First-principles data

Q: What does GGA-PBE give for RbNaLi3Br5 (P21)?
A: The mass density is 2.76 g/cm^3, the formation energy ΔE_cp relative to the most competing phases is 30 meV per atom and the E_coh is 2.94 eV atom⁻¹.

Task: estimate the r²SCAN result for GdScTa2B6 (Amm2).
Answer: ΔH_f -0.71 eV atom⁻¹

Q: What does r²SCAN give for PbIr2S4 (Fd-3m)?
A: The computed band gap is 0.25 eV.

Task: estimate the HSE result for Cs4Hg2Pb9 (I4mm).
Answer: computed minimum direct energy gap 0.93 eV

Q: What does r²SCAN give for HfNi2Si3 (I4/mmm)?
A: The mass density is 7.65 g/cm^3, the formation energy ΔE_cp relative to the most competing phases is -4 meV per atom, the E_coh is 5.61 eV atom⁻¹ and the total DOS at the Fermi energy is 0.30 per eV per atom.

Task: estimate the GGA-PBE result for Cs3LiPb4 (Cmcm).
Answer: mass density 5.76 g/cm^3, formation energy ΔE_cp relative to the most competing phases -8 meV per atom and E_coh 2.21 eV atom⁻¹

Q: What does DD-r2SCANH give for TiS3 (P21/m)?
A: The difference between the lowest direct and fundamental band gaps (E_dir − E_g) in DD-r2SCANH is 0.02 eV.

Task: estimate the a learned potential, which relaxed it where DFT didn't result for B2H2S3 (P1).
Answer: volume after relaxation with a machine-learning potential only 18.14 Å³ per atom, formation energy ΔE_f predicted by a machine-learned interatomic potential (MLIP) for its own relaxed structure -0.351 eV atom⁻¹ and energy above the convex hull after relaxation with a machine-learned potential alone 77 meV per atom

Task: estimate the r2SCAN+rVV10 result for KOH·4H2O (Cmm2).
Answer: average volume per atom 7.6 Å³ per atom
When KH9O5 (P21/c) is measured, the volume is 9.34 Å³/atom (diffraction).

Q: What does r²SCAN give for MnTiSe2 (P-3m1)?
A: The magnetic moment is 0.00 μB per atom.

Q: What does GGA-PBE give for Be2B3 (I-4)?
A: The computed band gap is 0.00 eV.

Task: estimate the r²SCAN result for Cd3(AsO4)2 (C2).
Answer: ΔH_f -1.40 eV atom⁻¹
In experiments on Cd3(AsO4)2 (phase not stated), the formation enthalpy is -1934.3 kJ/mol (298.15 K).

Q: What does r²SCAN give for SrCaSn (F-43m)?
A: The ΔH_f is -0.73 eV atom⁻¹.

Task: estimate the DD-RSH-CAM with spin-orbit coupling result for CaSn2I6 (R-3m).
Answer: computed band gap 2.82 eV

Q: What does r²SCAN give for AgRuF7 (C2/c)?
A: The mass density is 3.87 g/cm^3, the formation energy ΔE_cp relative to the most competing phases is 9 meV per atom and the E_coh is 3.45 eV atom⁻¹.

Task: estimate the r²SCAN result for LaFe12B6 (R-3m).
Answer: computed band gap 0.00 eV

Task: estimate the r²SCAN result for Cs3KBr4 (I-43m).
Answer: mass density 4.04 g/cm^3, formation energy ΔE_cp relative to the most competing phases 33 meV per atom and E_coh 3.01 eV atom⁻¹

Task: estimate the r²SCAN result for MnCN2 (Fdd2).
Answer: maximum on-site magnetic moment 3.93 Bohr magnetons, saturation magnetisation μ_0M_s 0.00 T and energy by which FM order is favored over the best competing order -113 meV per magnetic atom

Task: estimate the r²SCAN result for Gd4W4Os11 (R-3m).
Answer: shear modulus G 77 GPa and Young's modulus 208 GPa

Task: estimate the r²SCAN result for MnIn3P3Se (R3m).
Answer: bulk modulus B 64 GPa

Task: estimate the r²SCAN result for LaMgCu (P-62m).
Answer: mass density 5.25 g/cm^3, formation energy ΔE_cp relative to the most competing phases 8 meV per atom, E_coh 3.34 eV atom⁻¹ and total DOS at the Fermi energy 0.90 per eV per atom

Q: What does DD-RSH-CAM with spin-orbit coupling give for RbCaCl3 (R-3c)?
A: The computed band gap is 8.93 eV.

Task: estimate the r2SCAN+U result for K2CrCl4 (P4/mmm).
Answer: computed band gap 3.17 eV

Q: What does r²SCAN give for Ti2OF4 (Immm)?
A: The ΔH_f is -3.49 eV atom⁻¹.

Q: What does r2SCAN+rVV10 give for Ag2SiP2 (I-42d)?
A: The mass density is 5.60 g/cm^3, the formation energy ΔE_cp relative to the most competing phases is -5 meV per atom and the E_coh is 3.76 eV atom⁻¹.

Q: What does r²SCAN give for K2MgFeH6 (Fm-3m)?
A: The magnetic moment is 0.00 μB per atom.

Task: estimate the r2SCAN+rVV10 result for Pa2CdAs4 (I-42d).
Answer: mass density 9.22 g/cm^3, formation energy ΔE_cp relative to the most competing phases 151 meV per atom and E_coh 4.67 eV atom⁻¹

Q: What does HSE give for LiBe(SO4)F (Cc)?
A: The computed band gap is 8.33 eV.

Q: What does r²SCAN give for Lu2WO5 (C2/m)?
A: The mass density is 10.03 g/cm^3, the formation energy ΔE_cp relative to the most competing phases is 59 meV per atom and the E_coh is 7.07 eV atom⁻¹.

Task: estimate the r2SCAN+U result for Na2Co5O10 (P-1) (element: Na).
Answer: average binding energy of the Na atoms 4.41 eV atom⁻¹, average potential vs. Na metal for complete Na removal 4.41 V, volume change upon sodium uptake relative to the sodium-free structure 20.8 % and energy above the convex hull of competing phases for the host emptied of all sodium 187 meV per atom

Task: estimate the r2SCAN+rVV10 result for Y4Mn5Al3 (C2/m).
Answer: ΔH_f -0.30 eV atom⁻¹

Task: estimate the r2SCAN+rVV10 result for Na2LiLuBi2 (P-4m2).
Answer: magnetic moment 0.00 μB per atom